AlScLa2O6 (I4/m, tetragonal), -0.8% biaxial strain in the (001) plane; revPBE; calculated lowest direct bandgap: 3.546 eV
defect chalcopyrite Ga2ZnS4, +2% biaxial strain in the (001) plane, other dimensions held; AM05; calculated lowest direct bandgap: 2.247 eV
CaSrSn2O6 (Fm-3m); DFT (r2SCAN); calculated lowest direct bandgap: 2.355 eV
PbTlCl2Br (Pmma, orthorhombic); GLLB-SC; calculated lowest direct bandgap: 3.930 eV
AlH3 (R-3c), +1% uniaxial strain along [0001]; HSE06@PBE; calculated lowest direct bandgap: 3.272 eV [expt.: unstrained AlH3 (R-3c): optical gap = 3.72 eV (powder, UV-vis diffuse reflectance absorption edge)]
BiNaS2 (R-3m, rhombohedral), at 4.5 GPa; DFT (PBEsol); calculated lowest direct bandgap: 1.436 eV [expt.: BiNaS2 (alloy, Fm-3m): band gap = 1.4 eV (nanostructure, optical absorption)]
Zn3CdO4 (Cm, monoclinic); r2SCAN+D3(BJ); calculated lowest direct bandgap: 0.752 eV [expt.: Zn3CdO4 (alloy, P63mc): band gap = 2.46 eV (film, near-band-edge luminescence)]
HfZn4SiO8 (I-4, tetragonal); PBE0@PBE; calculated lowest direct bandgap: 5.146 eV
InGa2N3 (Immm, orthorhombic); DFT (PBE); calculated lowest direct bandgap: 0.375 eV
CdHgS2 (P-4m2); r2SCANh; calculated lowest direct bandgap: 1.233 eV
Al2O3 (R3m, rhombohedral); HSE06@PBE; calculated lowest direct bandgap: 5.999 eV [expt.: Al2O3 (R-3c): band gap = 8.8 eV]
La2SSe2 (P-6m2, hexagonal), -1.2% biaxial strain in the (10-10) plane; HSE06@PBE; calculated lowest direct bandgap: 2.420 eV
zinc-blende GaP (F-43m); optB88-vdW; calculated lowest direct bandgap: 1.347 eV [expt.: smallest direct gap = 2.78 eV (298 K, at zone centre)]
CdP2SnS6, isolated sheet; DFT (PBEsol); calculated lowest direct bandgap: 2.067 eV
GaY3O6 (Cmc21, orthorhombic); PBE0@PBE; calculated lowest direct bandgap: 6.389 eV [expt.: band gap = 5.49 eV (powder, UV-visible absorption)]
Al4GaAs5 (Imm2, orthorhombic), +1% uniaxial strain along [001]; HSE06@PBE; calculated lowest direct bandgap: 2.129 eV